Calculated properties

We ran r2SCAN+rVV10 on a (0 0 1)-oriented CrMnV₃ surface (Cmcm, No. 63) (4.0 Å film) and found that its average DOS within approximately ±0.2 eV of the Fermi level is 1.366 states/eV per atom.
We ran HSE06 on a (001) film of Hf4VC5 (about 11 Å thick ({100} on the underlying cubic axes), with Ge for the outermost C) and found that its work function φ is 4.17 eV.
When AlF₆Fe (P3̄1c, No. 163) is calculated with r2SCAN, the cell parameter a is 4.799 Å and the unit cell dimension c is 8.830 Å.
We ran PBEsol on BiInS₂ (C2/m, No. 12) and found that its average DOS within approximately ±0.2 eV of the Fermi level is 0.144 states/eV per atom.
We ran HISS on In₃MgRhSc (Pmma, No. 51) and found that its average DOS within approximately ±0.4 eV of the Fermi level is 0.205 states/eV per atom.
We ran r2SCAN+rVV10 on a (0001)-oriented surface of quartz (O₂Si) (P3₂21, No. 154) (7.3 Å film) and found that its E_vac − E_CBM is 4.49 eV. In experiments on O2Si (amorphous), the electron affinity is 0.9 eV (300 K, approximate).
We ran r2SCAN on F₈Fe₂Mn (I4̄2m, No. 121) (remark: not the ground state) and found that its cell parameter a is 4.699 Å, its unit cell dimension c is 11.42 Å, its calculated density is 4.195 g cm⁻³, its average nearest-neighbor distance is 1.928 Å and its shortest interatomic distance is 1.871 Å.
We ran HSE06 on a (1 1 0)-oriented C₂CuRb surface (P4/mmm, No. 123) (9.5 Å film) and found that its average nearest-neighbor distance is 1.893 Å, its z_max − z_min of the slab's atomic positions is 6.431 Å and its shortest interatomic distance is 1.242 Å.
When PdTi₅ (Cmmm, No. 65) is calculated with LDA, the average DOS within approximately ±0.4 eV of the Fermi level is 1.499 states/eV per atom.
We ran B1WC on neutral indium on the antimony site (next to 4 In) in AlAs₂In₃Sb₂ (Pmm2, No. 25) (32-atom cell) and found that its largest single-site spin moment (m_max) is 0.000 Bohr magnetons.
When a neutral Zr vacancy in YZrZn4 (F-43m) (24-atom cell) is calculated with LDA, the average DOS within approximately ±0.4 eV of the Fermi level is 0.829 states/eV per atom.
We ran r2SCAN+D3(BJ) on HfS₈SnTiZr (P2/m, No. 10) and found that its mean Sn–neighbor distance (6 nearest neighbors) is 2.555 Å and its mean Ti–neighbor distance (6 nearest neighbors) is 2.456 Å.
We ran HSE06+D3 on a two-dimensional structure of Hf₂Pt₂S₃Se₅ (Cm, No. 8) (2 layers) and found that its average nearest-neighbor distance is 2.457 Å, its height difference Δz between the highest and lowest atoms is 9.247 Å and its mean interlayer d-spacing is 6.063 Å.
When the (100) surface of In3Al2P4As (C2) (9.1 Å film) is calculated with PBEsol, the calculated Eg is 0.69 eV.
We ran HSE06 on Nb₂ReS₈Ta (Imm2, No. 44) and found that its average DOS within approximately ±0.4 eV of the Fermi level is 0.330 states/eV per atom.
When Ta substituting for Ca in CaIn2Bi2 (P63/mmc) (1 in 6) is calculated with r2SCAN (remark: doubtful: it includes the strain energy of another functional's geometry), the energy of substitution is 5.52 eV.
When a (112̄0)-oriented Co₃FeNi₄ surface (R3m, No. 160) (4.9 Å film) is calculated with PBEsol, the surface formation energy is 2.76 J/m².
We ran PBEsol on a (100) film of Sc2Co2Zn (about 10 Å thick (on the ordered crystal's own axes), with Ni for the outermost Co) and found that its average nearest-neighbor distance is 2.425 Å, its height difference Δz between the highest and lowest atoms is 7.934 Å and its substituent–host NN distance in the slab is 2.377 Å.
We ran r2SCAN on huntite-type B₄Fe₃LaO₁₂ (remark: not the ground state) and found that its cell parameter a is 9.647 Å and its unit cell dimension c is 7.657 Å. In experiments on it, a = 9.592, c = 7.597 Å (diffraction).
When neutral cobalt on the titanium site in Co₇Si₆Ti₄ (Im3̄m, No. 229) (34-atom cell) is calculated with r2SCAN, the net spin magnetisation per cell is 2.987 Bohr magnetons and the largest single-site spin moment (m_max) is 1.919 Bohr magnetons.
We ran PBEsol on V2CoNi2Si4 (P3m1) and found that its average DOS within approximately ±0.2 eV of the Fermi level is 0.585 states/eV per atom, its spin polarization ratio near the Fermi energy is 53.24 %, its shear modulus (VRH average) is 66.90 GPa, its polycrystalline Young's modulus (Hill) is 178.4 GPa, its second-order elastic constant C11 is 257.6 GPa and its second-order elastic constant C12 is 145.2 GPa.
We ran r2SCAN on a neutral missing indium atom in BaInPt₄ (F4̄3m, No. 216) (24-atom cell) and found that its mean outward displacement of first-shell atoms from the defect site is 0.018 Å and its largest displacement of a host atom is 0.269 Å.
We ran LDA on a (1 0 1)-oriented Ca₄PSn surface (P4/mmm, No. 123) (4.1 Å film) and found that its average DOS within approximately ±0.2 eV of the Fermi level is 0.771 states/eV per atom.
When a (1 1 0)-oriented BaCa₃Se₄ surface (P4/mmm, No. 123) (15.3 Å film) is calculated with rev-vdW-DF2, the E_vac − E_CBM is 2.53 eV.
When an antimony-for-molybdenum substitution (site 2 of 3) in MoTe₂ (P6̄m2, No. 187) (1 in 12) is calculated with HSE06, the calculated energy separation between the highest filled and lowest empty states is 0.000 eV.
When a two-dimensional structure of 1T-S₂Sn (3 layers) is calculated with rev-vdW-DF2, the cleavage energy Ecl is 0.30 J/m².
When Cu₄GeHg₂S₄Se₄Si (P1, No. 1) is calculated with B3PW91, the calculated Eg is 1.26 eV.
When a (101̄0)-oriented As₂BiY₃ surface (P3̄m1, No. 164) (3.6 Å film) is calculated with SevenNet-0 (machine-learned potential), the surface formation energy is 1.34 J/m².
We ran OFR2 on a (110)-oriented film of NbTi (about 10 Å thick, with Ga for the outermost Nb) and found that its work function φ is 4.06 eV.
When Zr substituting for Ti (7-fold site) in Ti5Se4 (I4/m) (1 in 15) is calculated with r2SCAN, the cell parameter a is 9.735 Å, the unit cell dimension c is 3.517 Å, the average of the 7 shortest interatomic distances from the doping site is 2.748 Å and the volume change per atom is 1.712 %.
When the (100) surface of LaScP (I4/mmm) (6.3 Å film) is calculated with HISS+SOC, the work function φ is 2.95 eV.
We ran PBEsol on a (1 0 0)-oriented AlCaGa₂Mg surface (I4̄m2, No. 119) (6.4 Å film) and found that its work function φ is 3.89 eV.